DFT results

crystal & symmetry & method & volume [Å³/atom] & measured \\
\hline
LuS$_{2}$ & P2$_{1}$/c, #14 & PBEsol & 18 & - \\
Ta$_{2}$W$_{3}$Mo$_{4}$ & P$\bar{3}$m1, #164 & PET-OMat-S (machine-learned potential) & 16 & - \\
MgTaRh$_{2}$ & P4/mmm, #123 & PBEsol & 15 & - \\
TaNi2Al3 & P4/mmm & PBEsol & 13 & - \\
In$_{3}$GaTeSe$_{3}$ & Pm, #6 & r2SCAN+D3(BJ) & 30 & - \\
Sr$_{4}$Mn$_{3}$ReSi$_{4}$ & I$\bar{4}$2m, #121 & N12 & 23 & - \\
Sc4PAsBiSb & Imma & PET-OMat-S (machine-learned potential) & 23 & - \\
Cs$_{4}$MgP$_{2}$ & R$\bar{3}$m, #166 & WC & 43 & - \\
K$_{3}$OBr & P4/mbm, #127 & SevenNet-0 (machine-learned potential) & 29 & - \\
VNi$_{5}$ & C2/m, #12 & MEAM (force field) & 12 & - \\
V2Ni8AlGa & P-1 & PET-OMat-S (machine-learned potential) & 12 & - \\
LaRuPbSi & P2$_{1}$/m, #11 & HSE06 & 22 & - \\
Cu$_{2}$HgPbSe$_{4}$ & Amm2, #38 & r2SCAN & 26 & - \\
Sr$_{2}$CrO$_{3}$ & Immm, #71 & MACE-MPA-0 (machine-learned potential) & 16 & - \\
MgBeSnPbP4 & I-4 & HSE06 & 23 & - \\
Sc$_{2}$STe$_{2}$ & Cm, #8 & rev-vdW-DF2 & 26 & - \\
TiIrCo$_{4}$ & F$\bar{4}$3m, #216 & PBEsol & 12 & - \\
IrPt & P4/nmm, #129 & r2SCAN & 15 & - \\
Ti$_{3}$Ru & P4/mmm, #123 & r2SCAN & 16 & - \\
HgAl$_{2}$Se$_{2}$Te$_{2}$ & C2, #5 & r2SCAN & 30 & - \\
ScFeIrRh & F$\bar{4}$3m, #216 & PET-OMat-S (machine-learned potential) & 15 & - \\
silver(I) hexafluoroantimonate (AgSbF$_{6}$) & Fm$\bar{3}$m, #225 & r2SCAN & 20 & AgSbF6 (Ia-3): volume = 14.93 Å³/atom (diffraction) \\
Mg$_{4}$In$_{4}$Sn & I4/mmm, #139 & r2SCAN & 24 & - \\
Ag$_{3}$Au$_{5}$Sn$_{8}$ & C2/m, #12 & SevenNet-l3i5 (machine-learned potential) & 24 & - \\